First-principles data

In$_3$AlP$_2$As$_2$ (Amm2), [001] axis strained uniaxially by +1.5% by HSE -> longest distance from P to its first shell of neighbours 2.597 Å, mean transverse strain -0.502 %
ZrNb2N (P4/nmm) by LAK -> density of states within about 0.2 eV of the Fermi level 0.670 states/eV per atom
InAl3N3P (Amm2), on the lattice of GaAl3N3P by GGA-PBEsol (remark: without LO-TO splitting) -> top optical phonon 624 cm-1
Cs$_2$SeI$_4$ (I4/mmm) by GGA-PBEsol -> elastic constant C33 13.72 GPa, elastic constant C44 5.59 GPa, Poisson's ratio (Hill average) 0.251, longitudinal speed of sound in a polycrystal 1.847 km/s, transverse speed of sound in a polycrystal 1.066 km/s, elastic Debye temperature 95.89 K
Ba$_2$NF (R-3m), under 8 GPa by PET-OMAD-S (machine-learned potential) -> volume 20 Å³/atom
stibnite antimony(III) sulfide (Pnma) by r²SCAN+D3(BJ) -> lattice constant a 11.46 Å, lattice constant b 3.837 Å, lattice constant c 11.20 Å, density 4.584 g/cm³, mean distance to the nearest neighbour 2.502 Å; vs experimental value: a = 11.292, b = 3.828, c = 11.205 Å (128 K, diffraction, on the paper's own axes), density 4.6 g/cm³ (293 K)
AuGaS$_2$ (R-3m), lattice parameters set to AuAlS$_2$ values by r²SCAN -> mean distance to the nearest neighbour 2.310 Å, mean distance from the Ga site to its 6 nearest neighbours 2.418 Å
vanadium(V) sulfide (V$_2$S$_5$) (P2$_1$/m), +0.5% (001) biaxial strain by r²SCAN+D3(BJ) -> longest distance from V to its first shell of neighbours 2.627 Å, strain normal to the (001) plane -0.533 %
1T-VTe2 (P-3m1), -3% biaxial strain in the (0001) plane by r²SCAN+D3(BJ) -> lattice constant a 3.587 Å, lattice constant c 6.869 Å, density 6.643 g/cm³, mean distance to the nearest neighbour 2.699 Å, shortest distance from Te to its first shell of neighbours 2.699 Å, longest distance from Te to its first shell of neighbours 2.699 Å; vs experimental value: unstrained VTe2 (CdI2 type, P-3m1): a = 3.689, c = 6.405 Å
orthorhombic zinc germanium dinitride, [100] axis strained uniaxially by +2% by r²SCAN -> lattice constant a 5.556 Å, lattice constant b 6.382 Å, lattice constant c 5.172 Å, density 6.014 g/cm³, mean distance to the nearest neighbour 1.903 Å, shortest distance from Zn to its first shell of neighbours 2.028 Å; vs experimental value: ZnGeN2 (Pna21): a = 5.467, b = 6.446, c = 5.191 Å (powder XRD, on the paper's own axes)
iron monoaluminide (FeAl) (Imma), +3% (001) biaxial strain by HSE (remark: doubtful: it relaxed to a cell whose proportions differ from the given one's by over 8%) -> net moment 1.3 μB/atom
MnHg3Se4 (P-42m) by AM05+U+SOC -> largest spin moment on one atom 4.505 μB, largest orbital moment on one atom, in size 0.006 μB